First-principles data

## rock salt cadmium(II) selenide, biaxially strained by +1.2% in the (110) plane
r2SCAN results
mean density of states in a window of roughly ±0.2 eV centred on E$_{F}$: 0.144 states/eV per atom
energy relative to the unstrained structure: 2.419 meV per atom
mean biaxial stress (tension positive): 1.383 GPa
average v$_{F}$: 3.072 10⁵ m/s

## Cu$_{3}$Nb$_{4}$ (P6/mmm)
PBEsol results
mean density of states in a window of roughly ±0.2 eV centred on E$_{F}$: 0.912 states/eV per atom
isotropic shear modulus μ (Hill approximation): 74.82 GPa
Hill-averaged Young's modulus: 198.2 GPa
elastic constant C$_{11}$: 284.2 GPa
elastic constant C$_{12}$: 167.6 GPa
elastic constant C$_{13}$: 102.7 GPa

## ZrSe (P4/nmm), in the unit cell of ZrS
mBEEF results
mean density of states in a window of roughly ±0.2 eV centred on E$_{F}$: 0.629 states/eV per atom

## NiAgP (P-6m2)
WC results
mean density of states in a window of roughly ±0.2 eV centred on E$_{F}$: 0.653 states/eV per atom
average v$_{F}$: 4.116 10⁵ m/s

## Mg2Ni4AsP3 (Amm2), +5.4% shear strain between [100] and [001]
v2-sregTM results
mean density of states in a window of roughly ±0.2 eV centred on E$_{F}$: 0.435 states/eV per atom

## NaO$_{2}$F$_{2}$ (C2/m)
PBEsol+D3(BJ) results
mean density of states in a window of roughly ±0.2 eV centred on E$_{F}$: 0.428 states/eV per atom

## TiSTe (P-3m1)
TM results
mean density of states in a window of roughly ±0.2 eV centred on E$_{F}$: 0.467 states/eV per atom

## CsCl-type InPd, uniaxial [110] strain of -0.8%
HSE06 results
mean density of states in a window of roughly ±0.2 eV centred on E$_{F}$: 0.263 states/eV per atom
average v$_{F}$: 13.04 10⁵ m/s
energy relative to the unstrained structure: 0.622 meV per atom
uniaxial stress σ (positive in tension): -1.203 GPa

## NiPtRhW (I-4m2)
optB86b-vdW results
mean density of states in a window of roughly ±0.2 eV centred on E$_{F}$: 0.656 states/eV per atom
average v$_{F}$: 3.965 10⁵ m/s

## ZnIr$_{2}$Zr (P4/mmm), (110) plane strained biaxially by +1.5%, remaining dimensions unchanged
PBEsol results
mean density of states in a window of roughly ±0.2 eV centred on E$_{F}$: 0.236 states/eV per atom
average v$_{F}$: 5.663 10⁵ m/s
energy relative to the unstrained structure: 10.91 meV per atom
mean biaxial stress (tension positive): 7.426 GPa

## Cu$_{2}$ScMg (P6$_{3}$/mmc)
HISS results
mean density of states in a window of roughly ±0.2 eV centred on E$_{F}$: 0.560 states/eV per atom

## CuSr$_{2}$Si (R3m)
HSE06 results
mean density of states in a window of roughly ±0.2 eV centred on E$_{F}$: 0.537 states/eV per atom

## Cu$_{2}$RhBa (R-3m)
r2SCAN+SOC results
mean density of states in a window of roughly ±0.2 eV centred on E$_{F}$: 0.485 states/eV per atom
average v$_{F}$: 5.008 10⁵ m/s

## ZnMn$_{3}$C (Pm-3m), biaxially strained by -2.4% in the (110) plane
BLYP results
mean density of states in a window of roughly ±0.2 eV centred on E$_{F}$: 0.619 states/eV per atom
spin polarization P close to the Fermi level: -49.14 %
largest local magnetic moment (spin contribution): 2.470 μB
expt.: unstrained ZnMn3C (Pm-3m): ordered moment 1.3 μB (powder, for Mn, 295 K, neutron diffraction)

## Ba2SrRuO6 (I4/m)
LDA results
remark: not the ground state
mean density of states in a window of roughly ±0.2 eV centred on E$_{F}$: 0.602 states/eV per atom
spin polarization P close to the Fermi level: 71.41 %
largest local magnetic moment (spin contribution): 1.116 μB

## AlNi$_{2}$Mg (P6$_{3}$/mmc)
PBEsol+SOC results
mean density of states in a window of roughly ±0.2 eV centred on E$_{F}$: 0.569 states/eV per atom